| Formula | Space group | System | Method | Remark | Result | experimental value |
|---|---|---|---|---|---|---|
| CsBaCdGaTe4 | C2/c | temperature: 300 | Boltzmann equation in PET-MAD, on a structure that the potential relaxed and DFT didn't | - | MLIP-BTE ⟨κ_lat⟩ at room temperature 0.30 W/m·K; lattice thermal conductivity along the most conductive direction at room temperature from the Boltzmann transport equation with a machine-learned potential 0.34 W/m·K; min. principal κ_L (300 K, BTE, MLIP) 0.27 W/m·K; κ_ph anisotropy ratio (max/min, 300 K, MLFF + BTE) 1.25; κ_L,avg (300 K, isotopically pure, BTE, MLIP) 0.30 W/m·K; average phonon linewidth as a percentage of frequency at room temperature from a BTE calculation with a machine learning potential (MLP) 4.95 % | - |
| barium tritelluride (BaTe3) | P-421m | temperature: 600, bands: hse06, carriers: holes, doping: 19 | strained cells' levels (r²SCAN, without spin-orbit coupling) | - | hole deformation potential Ξ_h 1.7 eV | - |
| V3OsN | Pm-3m | - | r2SCAN meta-GGA | - | modulus of rigidity 81 GPa; Young modulus 221 GPa | - |
| LiPdH2 | I41/amd | - | anisotropic Eliashberg theory in PBEsol | - | T_c obtained by solving the anisotropic Eliashberg equations 0.8 K | - |
| Ge2VO6 | P42/mnm | temperature: 300 | Boltzmann equation in the hybrid HSE06 | without scattering by spins | orientation-averaged phonon thermal conductivity at room temperature calculated with the HSE06 hybrid functional 25.2 W/m·K; smallest principal value of the HSE06 BTE lattice thermal conductivity tensor at room temperature 21.96 W/m·K; anisotropy factor κ_lat(max)/κ_lat(min) at room temperature from the BTE with the HSE06 hybrid functional 1.44 | - |
| wurtzite silicon carbide | - | - | r²SCAN+rVV10 | - | V/N 10.3 Å^3/atom | volume = 10.34 Å³/atom (diffraction) |
| ZrNb5 | P-3m1 | - | r²SCAN+rVV10 | - | V/N 18.6 Å^3/atom | - |
| Mg2HgSe3 | Cc | (010) face | r²SCAN+rVV10 | - | ionization energy 6.32 eV | - |
| lithium stannate (Li2SnO3) | C2/m | - | HSE06 hybrid DFT | - | calculated smallest direct band-gap energy E_g,dir 5.29 eV | - |
| Li6Sn4S5 | C2/m | - | HSE06 hybrid DFT | - | calculated E_gap 0.54 eV | - |
| HgSe7 | P3121 | - | HSE06 hybrid DFT | - | calculated smallest direct band-gap energy E_g,dir 1.99 eV | - |
| LiSb4Se4S4 | F-43m | - | r²SCAN+rVV10, from the Fermi surface | - | directionally averaged Drude plasma energy 2.74 eV | - |
| NaTl2LaS3 | P21/m | - | r²SCAN+rVV10 | - | formation energy from the elements -1.39 eV per atom | - |
| Bi3Fe2GaO9 | Cc | - | a learned potential, harmonic, on a structure that the potential relaxed and DFT didn't | - | frequency of the softest zone-centre optic mode with a machine-learning interatomic potential (negative when imaginary) 55 cm⁻¹; ω_max(Γ) (MLIP, no LO-TO splitting) 703 cm⁻¹; lowest cell-doubling zone-boundary phonon frequency (MLIP, imaginary modes shown as negative) 38 cm⁻¹; most negative phonon frequency (MLIP, 0 if no imaginary modes) 0 cm⁻¹; phonon ω_max (MLIP) 703 cm⁻¹; mean phonon frequency ⟨ω⟩ (MLIP) 307 cm⁻¹ | - |
| YB2C4 | Cmmm | spin-orbit: if heavy | r2SCAN meta-GGA | - | r2SCAN resistivity of a square wire of width 8 nm at room temperature, including any spin-orbit correction 38.8 μΩ cm | - |
| B4O3N2 | P1 | - | r²SCAN+rVV10 | - | modulus of rigidity 63 GPa; Young modulus 156 GPa | - |